First-principles data

When CaGeTe2 [R-3m] is calculated with LDA, the directionally averaged hole effective mass (harmonic mean) is 0.536 m_0, the polycrystalline shear modulus in the Voigt-Reuss-Hill approximation is 32.99 GPa, the Young's modulus (Voigt–Reuss–Hill average) is 81.18 GPa, the C11 is 89.57 GPa and the C12 is 20.94 GPa.
We ran LDA (VWN) on VNb2Mo5 [I4/mmm] and found that its DOS near EF (about ±0.2 eV) is 0.529 states/eV per atom.
We ran AK13 on orthorhombic C1 Si7 [Pmm2, #25] and found that its calculated smallest valence-to-conduction band gap at the same k-point is 0.350 eV.
We ran PBEsol on rhombohedral Hg1 In1 P1 Se1 [R3m, #160] and found that its C44 is 17.61 GPa, its Poisson's ratio from the Hill-averaged bulk and shear moduli is 0.338, its longitudinal sound speed in the polycrystalline material is 3.648 km/s, its isotropic aggregate VS is 1.803 km/s and its elastic-constant Debye temperature TD is 199.6 K.
We ran r2SCAN+D3(BJ)-ATM on tetragonal intermetallic AgCuZn2 [I4/mmm, #139] and found that its DOS near EF (about ±0.2 eV) is 0.241 states/eV per atom, its average Fermi velocity is 14.09 10⁵ m/s, its direction-averaged Drude plasma frequency is 9.694 eV, its basal-plane Drude plasma energy ħω_p is 9.574 eV, its c-axis Drude plasma frequency is 9.928 eV and its directionally averaged resistivity–mean free path product is 7.582 10⁻¹⁶ Ω m².
When orthorhombic ordered Ba0.5Ca0.5ZnGe [Imm2, #44] is calculated with r2SCAN+rVV10, the volume per atom is 25 A^3/atom.
When tetragonal intermetallic SrAl2PtPb [I4mm, #107] is calculated with LDA, the DOS near EF (about ±0.2 eV) is 0.338 states/eV per atom.
When hexagonal TaRuC (tantalum ruthenium carbide) [P-62m, #189] is calculated with PBEsol, the DOS near EF (about ±0.2 eV) is 0.512 states/eV per atom, the polycrystalline shear modulus in the Voigt-Reuss-Hill approximation is 123.2 GPa, the Young's modulus (Voigt–Reuss–Hill average) is 329.5 GPa, the C11 is 488.4 GPa, the C12 is 229.6 GPa and the C13 is 287.9 GPa.
We ran HISS on orthorhombic intermetallic FeRuIr6 [Cmmm, #65] (remark: not the ground state; doubtful) and found that its frequency of the highest optical mode at Γ in the computed cell is 237.9 cm⁻¹.
When trigonal intermetallic V2Ta [P-3m1, #164] is calculated with SCAN (remark: doubtful: it includes the strain energy of another functional's geometry), the ΔEf is 0.1 eV/atom.
In experiments on unstrained HfO2 (monoclinic, P21/c), the smallest direct gap is 5.61 eV (powder, 300 K, diffuse reflectance). We ran LDA on tetragonal HfO2 (hafnium oxide) [P42/nmc, #137] (uniaxially strained by +1.5% along [001]) and found that its calculated smallest valence-to-conduction band gap at the same k-point is 4.624 eV.
We ran r2SCAN-L on tetragonal ordered Sr0.5Ca0.5MoO4 [I-4, #82] and found that its volume per atom is 14 A^3/atom.
When Cs4TlCl5 [I4] is calculated with PET-OMat-S (machine-learned potential), the volume per atom is 43 A^3/atom.
We ran PBEsol on rhombohedral Ba2ScBiO6 (barium scandium bismuth oxide) [R-3, #148] (remark: doubtful) and found that its directionally averaged hole effective mass (harmonic mean) is 1.889 m_0.
We ran PET-OMat-S (machine-learned potential) on tetragonal ordered Hf2Zr0.5Ti0.5Sn [I4/mmm, #139] and found that its elastic-constant Debye temperature TD is 207.8 K.
When tetragonal ordered Cd0.2Mg0.8S0.8Se0.2 [I-4m2, #119] is calculated with SevenNet-0 (machine-learned potential) (remark: without LO-TO splitting), the highest phonon wavenumber at q = 0 (without LO–TO splitting) is 350 cm⁻¹.
When tetragonal MgTiZr2C (magnesium titanium zirconium carbide) [P4/mmm, #123] is calculated with PET-OMAD-S (machine-learned potential), the polycrystalline shear modulus in the Voigt-Reuss-Hill approximation is 76.65 GPa, the Young's modulus (Voigt–Reuss–Hill average) is 189.0 GPa, the C11 is 249.2 GPa, the C12 is 52.30 GPa, the C13 is 52.06 GPa and the C33 is 249.1 GPa.
When tetragonal Br1 Cs2 F5 K1 Mo1 [I4mm, #107] (+3% isotropic strain within the (001) plane) is calculated with r2SCAN+D3(BJ)-ATM, the magnetic moment is 0.3 Bohr magnetons per atom.
We ran r2SCAN on tetragonal BaNi2P2 (barium nickel phosphide) [I4/mmm, #139] (+1.2% isotropic strain within the (001) plane) and found that its wavenumber of the lowest-lying optical phonon at the Brillouin zone centre (negative if imaginary) is 81.41 cm⁻¹.
We ran optB88-vdW on rhombohedral intermetallic Li2RuGa3 [R-3m, #166] and found that its DOS near EF (about ±0.4 eV) is 0.339 states/eV per atom.
When rhombohedral Hf2N (hafnium nitride) [R-3m, #166] is calculated with r2SCAN, the c-axis resistivity scaling figure of merit (ρ0λ) is 7.892 10⁻¹⁶ Ω m² and the energy relative to the P-3m1 phase is 104.6 meV per atom.
We ran mBEEF on HfZrTa2Ge2 [I4mm] and found that its calculated Eg is 0.0 eV.
We ran r2SCAN+SOC on ReRh2 [Cmcm] (-1% biaxial strain in the (010) plane) and found that its volume per atom is 14 A^3/atom.
In experiments on BeTe (F-43m), the bulk modulus is 66.8 GPa (zinc blende (B3), powder, 300 K). We ran PBEsol on B3 BeTe and found that its bulk modulus K is 60 GPa.